Calculated properties

hybrid DFT (HSE06) predicts that monoclinic Ag2Al2TeSe3 (space group C2) has a volume of 26 Å³ per atom.
hybrid DFT (HSE06) predicts that LiIn5O8 (space group F-43m) has a volume of 13 Å³ per atom.
DFT (r2SCAN) gives Hf2SnN MAX phase (space group P63/mmc) a volume of 17 Å³ per atom.
DFT (r2SCAN) predicts that orthorhombic Y5AsS4 (space group Immm) has a volume of 22 Å³ per atom.
DFT (r2SCAN) predicts that sulvanite Cu3NbTe4 (space group P-43m) has a volume of 26 Å³ per atom.
DFT (r2SCAN) gives orthorhombic Bi24O33(AsO4)2 (space group P222) a volume of 16 Å³ per atom.
Measurements on Rb6Si10O23 (Amm2) find a volume of 15.73 Å³/atom (diffraction). r²SCANh gives orthorhombic Rb6Si10O23 (space group Amm2) a volume of 16 Å³ per atom.
rev-vdW-DF2 predicts that orthorhombic AgCNO (space group Cmcm) has a volume of 16 Å³ per atom.
r²SCAN+rVV10 predicts that rhombohedral Sc4Se3S (space group R-3m) has a volume of 20 Å³ per atom.
optB86b-vdW predicts that Li2TaN2F (space group Pmmn) has a volume of 10 Å³ per atom.
r²SCAN+U+rVV10 predicts that orthorhombic Li2Mn2Si2O7 (space group Ama2) has a volume of 12 Å³ per atom.
Measurements on Ag3Sn (Pmmn) find a volume of 18.49 Å³/atom (diffraction). DFT (r2SCAN) gives epsilon-Ag3Sn (space group Pmmn) a volume of 19 Å³ per atom.